First-principles data

At the DFT-PBEsol level, NbRu3Al2 (space group Cmmm) shows a density of states within about 0.2 eV of the Fermi level of 0.355 states/eV per atom, a shear modulus (Hill average) of 114.6 GPa, a Young's modulus (Hill average) of 295.8 GPa, a Drude plasma energy (mean over directions) of 4.320 eV, a resistivity times mean free path, ρλ (mean over directions) of 15.84 10⁻¹⁶ Ω m² and a Poisson's ratio (Hill average) of 0.291.

According to SevenNet-l3i5 (machine-learned potential), calcium hexafluoroplumbate(IV) (CaPbF6) (space group R-3) (remark: doubtful: the cell is unstable against strain in DFT) has an elastic constant C11 of 9.64 GPa, an elastic constant C12 of 79.60 GPa, an elastic constant C13 of 16.01 GPa, an elastic constant C33 of 86.40 GPa and an elastic constant C44 of -28.10 GPa.

At the mBEEF level, Ba2HfTaO6 (space group Fm-3m) shows a formation energy of -3.36 eV per atom.

According to HISS+SOC, K3Ag2AuF6 (space group C2/m) has a calculated band gap of 4.74 eV.

At the DFT-PBEsol level, PbSn2ZnSe4 (space group Cm) shows a formation energy of -0.46 eV per atom.

At the PET-MAD-S 1.6 (machine-learned potential) level, Y2PdAl6 (space group P-3m1) shows a lowest optical phonon at the zone centre (negative if imaginary) of 96.81 cm⁻¹.

At the PET-OMat-S (machine-learned potential) level, Zn7S3Te4 (space group Imm2) (+1.5% shear strain between [001] and [100]) (remark: without LO-TO splitting) shows a highest zone-center phonon of 306 cm⁻¹.

According to r²SCAN+SOC, InCdBiCl6 (space group P312) has a formation energy of -1.14 eV per atom.

According to DFT-r2SCAN, cotunnite (plumbous chloride) (space group Pnma) (at 8 GPa) has a lattice constant a of 7.111 Å, a lattice constant b of 4.365 Å, a lattice constant c of 8.725 Å, a density of 6.821 g/cm³, a mean distance to the nearest neighbour of 2.848 Å and a shortest distance from Pb to its first shell of neighbours of 2.812 Å. Measurements on PbCl2 (Pnma) find a = 7.608, b = 4.525, c = 9.03 Å (diffraction, on the paper's own axes). Measurements on PbCl2 (Pnma) at ambient pressure find a density of 5.85 g/cm³ (293 K).

At the SevenNet-0 (machine-learned potential) level, TaNbCN (space group P-6m2) shows a bulk modulus of 279 GPa.

According to DFT-PBEsol, CoCuAl5 (space group Cm) has a density of states within about 0.2 eV of the Fermi level of 0.446 states/eV per atom, a shear modulus (Hill average) of 39.93 GPa, a Young's modulus (Hill average) of 106.3 GPa, a Poisson's ratio (Hill average) of 0.331, a longitudinal speed of sound in a polycrystal of 6.022 km/s and a transverse speed of sound in a polycrystal of 3.025 km/s.

According to DFT-PBEsol, TaAu5 (space group C2/m) (+3% biaxial strain in the (001) plane) has a volume of 17.4 Å³ per atom.

At the PET-OMAD-S (machine-learned potential) level, LaAgOS (space group P4/nmm) shows an elastic constant C44 of 30.50 GPa, a Poisson's ratio (Hill average) of 0.315, a longitudinal speed of sound in a polycrystal of 4.310 km/s, a transverse speed of sound in a polycrystal of 2.242 km/s and an elastic Debye temperature of 283.2 K.

According to DFT-r2SCAN, BaAuZn2 (space group R3m) (on the lattice of BaCuZn2) has a resistivity from phonons at 300 K (in the basal plane) of 18.73 μΩ cm, a resistivity from phonons at 300 K (along c) of 103.4 μΩ cm, an electron-phonon coupling constant λ of 0.661 and an electrons' mean free path at 300 K of 5.563 nm.

At the MACE-MPA-0 (machine-learned potential) level, W2Mo (space group Cmcm) (remark: without LO-TO splitting) shows a highest zone-center phonon of 237 cm⁻¹.

According to CHGNet 0.3.0+D3(BJ) (machine-learned potential), CdZnSeTe (space group I212121) (at 2 GPa) (remark: doubtful: it relaxed to a cell whose proportions differ from the given one's by over 8%; without LO-TO splitting) has a highest zone-center phonon of 193 cm⁻¹.

According to DFT-PBEsol, Ta3TiC2Sn2 (space group P3m1) has a lowest optical phonon at the zone centre (negative if imaginary) of 60.55 cm⁻¹, a resistivity from phonons at 300 K (in the basal plane) of 16.32 μΩ cm, a resistivity from phonons at 300 K (along c) of 75.54 μΩ cm, an electron-phonon coupling constant λ of 1.098 and an electrons' mean free path at 300 K of 6.304 nm.

According to DFT-PBEsol, NaBrF2 (space group P63/mmc) (on the lattice of NaClF2) has a lowest optical phonon at the zone centre (negative if imaginary) of -51.03 cm⁻¹, a mean electronic relative permittivity of 2.529 and a long-wavelength refractive index (mean over directions) of 1.590.

According to DFT-r2SCAN, CsCl-type NiMn (+1.6% uniaxial strain along [110]) has a magnetic moment of 2.41 μB per atom.

At the DFT-r2SCAN level, InAl2P2Sb (space group P3m1) shows a volume of 24.8 Å³ per atom.

According to TASK, NbTe2Br2 (space group P-1) (+1.5% biaxial strain in the (001) plane) has a calculated band gap of 0.86 eV.

According to M11, AlBP2 (space group Pmn21) (+2.4% uniaxial strain along [001], other dimensions held) has a calculated smallest direct gap of 5.690 eV.

According to DFT-r2SCAN, VWPt6 (space group P-6m2) has a lattice constant a of 5.493 Å, a lattice constant c of 4.586 Å, a density of 19.47 g/cm³ and a mean distance to the nearest neighbour of 2.694 Å.

According to DFT (LDA), HfZr3C4 (space group Cmmm) has a formation energy of -0.97 eV per atom.

According to SevenNet-0+D3(BJ) (machine-learned potential), Sr4SbAs3H4 (space group Cm) (remark: doubtful: it relaxed to a cell whose proportions differ from the given one's by over 8%) has an elastic Debye temperature of 212.8 K.

At the SevenNet-0 (machine-learned potential) level, AgAuO2 (space group Cmcm) shows a formation energy of -0.05 eV per atom.

According to optB88-vdW, Zr2Mo3Ir (space group R-3m) (+3% shear strain between [11-20] and [1-100]) has a calculated band gap of 0.00 eV.

At the DFT-PBEsol level, YAuCu (space group I4mm) shows an elastic constant C13 of 92.29 GPa, an elastic constant C33 of 175.1 GPa, an elastic constant C44 of 22.81 GPa, a Drude plasma energy (mean over directions) of 4.788 eV, a Drude plasma energy (in the basal plane) of 4.936 eV and a Drude plasma energy (along c) of 4.476 eV.

According to PET-OMat-S (machine-learned potential), Pb6Se3S2 (space group C2/m) has a bulk modulus of 34 GPa.

At the HSE12s level, LaLuP2 (space group P4/mmm) shows a calculated band gap of 0.00 eV.

At the r²SCAN+D3(BJ) level, Ga2TeSe (space group P-6m2) shows a lowest optical phonon at the zone centre (negative if imaginary) of 18.19 cm⁻¹.

At the MACE-MPA-0 (machine-learned potential) level, WMoRhCu (space group Pmmm) shows a volume of 14.4 Å³ per atom.